Simulation summary

Al₄Se₃S in P3m1, -1.5% (0001) biaxial strain, out-of-plane dimension fixed | PBE+D3(BJ) (remark: without LO-TO splitting) | top zone-centre optical mode 482 cm^-1
cuprite (Cu₂O), under biaxial strain of +1.5% in the (001) plane | PBE (remark: without LO-TO splitting) | top zone-centre optical mode 614 cm^-1; vs expt.: unstrained Cu2O (Pn-3m): highest zone-centre phonon = 79 meV, or 637 cm⁻¹ (Γ4- (Γ15-) mode)
Sn₂Ge₃Si₃ in P3m1, external pressure of 4 GPa | LDA (remark: without LO-TO splitting) | top zone-centre optical mode 435 cm^-1
indium gallium selenide In₃GaSe₄ in P3m1, uniaxially strained by +0.5% along [0001] | PBE+D3(BJ) (remark: without LO-TO splitting) | top zone-centre optical mode 257 cm^-1
aluminum indium gallium arsenide AlIn₂GaAs₄ in P4̄2m, uniaxially strained by +1.6% along [001], zero transverse strain | SevenNet-l3i5 (machine-learned potential) (remark: without LO-TO splitting) | top zone-centre optical mode 302 cm^-1
In₂GeSiO₇ in Cm | SevenNet-0 (machine-learned potential) (remark: without LO-TO splitting) | top zone-centre optical mode 1033 cm^-1
MoPAs in Cm | SevenNet-0 (machine-learned potential) (remark: without LO-TO splitting) | top zone-centre optical mode 336 cm^-1
Bh-ordered CoPt | EAM (force field) (remark: without LO-TO splitting) | top zone-centre optical mode 269 cm^-1
Hf₂S₃Se, sheet, ΔL/L_0 = +3% along the in-plane direction orthogonal to a shortest lattice vector, other dimensions clamped | PBE (remark: without LO-TO splitting) | top zone-centre optical mode 307 cm^-1
NbMoCSi in Pmm2 | PBEsol (remark: without LO-TO splitting) | top zone-centre optical mode 643 cm^-1
HfSSe in P2/m, uniaxially strained by +0.5% along [001] | PET-OMat-S+D3(BJ) (machine-learned potential) (remark: without LO-TO splitting) | top zone-centre optical mode 315 cm^-1
Ga₅AlP₃As₃ in Pmm2 | PBEsol (remark: without LO-TO splitting) | top zone-centre optical mode 396 cm^-1
Zn₂SSe in P3m1, under biaxial strain of +1% in the (0001) plane | PBE (remark: without LO-TO splitting) | top zone-centre optical mode 285 cm^-1
Cu-Ir-Ag compound Cu₂IrAg in C2/m | SevenNet-l3i5 (machine-learned potential) (remark: without LO-TO splitting) | top zone-centre optical mode 221 cm^-1
TiAsCl in P3m1, under biaxial strain of -1% in the (0001) plane | PET-OMAD-S+D3(BJ) (machine-learned potential) (remark: without LO-TO splitting) | top zone-centre optical mode 314 cm^-1
rutile (TiO₂) | PBEsol (remark: without LO-TO splitting) | top zone-centre optical mode 794 cm^-1; vs expt.: highest zone-centre phonon = 24.78 THz (rutile, B2g mode, Raman scattering)
Si₂GeN₄ in P2₁/m, uniaxially strained by -1% along [010] | PET-OMAD-S+D3(BJ) (machine-learned potential) (remark: without LO-TO splitting) | top zone-centre optical mode 1023 cm^-1
YCuOS in Pmm2, under biaxial strain of +0.8% in the (001) plane | MACE-MPA-0 (machine-learned potential) (remark: without LO-TO splitting) | top zone-centre optical mode 394 cm^-1
rock-salt ZnO in Fm-3m, +1% biaxial strain in the (001) plane, other dimensions held | rigid-ion Morse (force field) (remark: without LO-TO splitting) | top zone-centre optical mode 333 cm^-1; vs expt.: unstrained ZnO (P63mc): highest zone-centre phonon = 551.7 cm⁻¹ (single crystal, 10 K, inelastic neutron scattering)
SiGe₇ in P4̄3m, under biaxial strain of -1% in the (110) plane | r2SCAN (remark: without LO-TO splitting) | top zone-centre optical mode 399 cm^-1
scandium indium nitride ScInN₂ in P3m1 | PBEsol (remark: without LO-TO splitting) | top zone-centre optical mode 560 cm^-1
Pt-Ga compound Pt₂Ga in P6̄2m | PET-OMat-S (machine-learned potential) (remark: without LO-TO splitting) | top zone-centre optical mode 207 cm^-1
TeSe3 in P4/mmm | PBEsol (remark: without LO-TO splitting) | top zone-centre optical mode 167 cm^-1
TiSiC₂ in P6₃mc, +1.6% (112̄0) biaxial strain, out-of-plane dimension fixed | PBE (remark: without LO-TO splitting) | top zone-centre optical mode 745 cm^-1
PbGeSi₂O₈ in C2/m | PBEsol (remark: without LO-TO splitting) | top zone-centre optical mode 811 cm^-1
lithium scandium cobalt hydride LiScCoH₅ in P4/nmm, under biaxial strain of +1.5% in the (001) plane | PET-OMat-S (machine-learned potential) (remark: without LO-TO splitting) | top zone-centre optical mode 1758 cm^-1
rhombohedral WS₂, shear strain of +3.6% between the [11̄00] and [0001] directions | LDA (remark: without LO-TO splitting) | top zone-centre optical mode 440 cm^-1; vs expt.: WS2 (P63/mmc): highest zone-centre phonon = 438 cm⁻¹ (at 300 K, by infrared reflectance, on a pressed pellet)
cadmium mercury bromide CdHgBr₄ in P4̄m2 | LDA (remark: without LO-TO splitting) | top zone-centre optical mode 198 cm^-1
magnesium cadmium zinc telluride MgCdZnTe₃ in P3m1 | PBE (remark: without LO-TO splitting) | top zone-centre optical mode 272 cm^-1
Cd₂SSe in R3m, -3% (0001) biaxial strain, out-of-plane dimension fixed | SevenNet-l3i5+D3(BJ) (machine-learned potential) (remark: without LO-TO splitting) | top zone-centre optical mode 284 cm^-1
PbSiGe₂ in Pmm2 | PBEsol (remark: without LO-TO splitting) | top zone-centre optical mode 339 cm^-1
Al₂PAs in R3m | revPBE+D3(BJ) (remark: without LO-TO splitting) | top zone-centre optical mode 440 cm^-1